When Ti8Ru3Si5 (I422, no. 97) is calculated with r²SCAN (remark: the magnetic order is undecided), the magnetic moment is 0.07 Bohr magnetons per atom.
We ran r2SCAN+rVV10 on PtTe (R-3m) and found that its heat of formation is -0.37 eV/atom.
When LiEu2NiN2 (Pmmm) is calculated with r²SCAN, the largest local moment is 6.51 μ_B, the net magnetization is 1.57 T and the abs(P(EF)) is 97 %.
We ran r²SCAN on Lu3TaO7 (Amm2, no. 38) and found that its density ρ is 9.63 g/cm^3, its energy relative to competing phases is 45 meV/atom and its cohesive energy is 7.30 eV/atom.
We ran r2SCAN+rVV10 on Cs2Tl3I7 (Amm2, no. 38) and found that its magnetic moment is 0.00 Bohr magnetons per atom.
When Pd3In7 (Im-3m, no. 229) is calculated with GGA-PBE, the heat of formation is -0.39 eV/atom. In experiments on it, the formation enthalpy is -430 kJ/mol, or -0.446 eV per atom (at 300 K, by direct drop calorimetry).
We ran r²SCAN on Ba2MgGe2O7 (P-421m) and found that its magnetic moment is 0.00 Bohr magnetons per atom.
We ran r²SCAN on Na5Li6Mg2 (P6/mmm, no. 191) and found that its magnetic moment is 0.00 Bohr magnetons per atom.
We ran GGA-PBE on rock-salt HoSe (Fm-3m, no. 225) and found that its cell volume per atom is 23.5 Å³ per atom. Experimentally, it has a volume of 22.74 Å³/atom (diffraction).
When MgMnN2 (Pnma) is calculated with r²SCAN, the largest local moment is 2.46 μ_B, the net magnetization is 0.00 T and the energy of the lowest non-ferromagnetic order relative to the ferromagnetic state is -27.3 meV per magnetic atom.
When CsLi2MnO4 (R3m) is calculated with r2SCAN+U, the heat of formation is -1.88 eV/atom.
When TlAlF4 (Cmcm) is calculated with HSE, the theoretical energy band gap is 5.16 eV.